First-principles data

| Formula | Symmetry | Case | Method | Volume [Å³ per atom] | lab value |
|---|---|---|---|---|---|
| zinc-blende GaSb | - | - | DFT-PBE | 30.0 | - |
| rhombohedral SnSi3O8 | R3m | at 5 GPa | DFT (LDA) | 18.5 | - |
| orthorhombic Al3As2Sb | C222 | - | SevenNet-l3i5 (machine-learned potential) | 26.1 | - |
| Ti2SiGe | Pmmm | - | LAK | 15.6 | - |
| ZnCdTe2 | P-4m2 | - | DFT (LDA) | 29.5 | - |
| rhombohedral MoRe3S4Te4 | R3m | - | SevenNet-l3i5 (machine-learned potential) | 22.4 | - |
| monoclinic Hg4SnGeSe8 | C2 | +1.2% uniaxial strain along [010] | DFT-PBE | 29.3 | - |
| rhombohedral Ga4C | R-3m | - | DFT-PBE | 19.8 | - |
| orthorhombic HfWCo2Si2 | Pmc21 | - | DFT-PBE | 13.4 | - |
| tetragonal Mg2HfZrO6 | P4/mmm | - | WC | 13.4 | - |
| orthorhombic SnGeSi4 | Imm2 | - | DFT-PBEsol | 22.6 | - |
| Nb2W2SSe7 | P3m1 | at 4 GPa | r2SCAN+D3(BJ) | 19.5 | - |
| hexagonal NbAs | P63/mmc | - | PET-MAD-S 1.6 (machine-learned potential) | 17.5 | NbAs (I41md): volume 17.39 Å³/atom (diffraction) |
| monoclinic InGaSe2Te | Cm | - | optB88-vdW | 27.3 | - |
| tetragonal Ba2PbSn3O9 | P4/mmm | - | MACE-MPA-0 (machine-learned potential) | 14.4 | - |
| trigonal MnFeAsCl | P3m1 | at 4 GPa | DFT-PBEsol | 15.3 | - |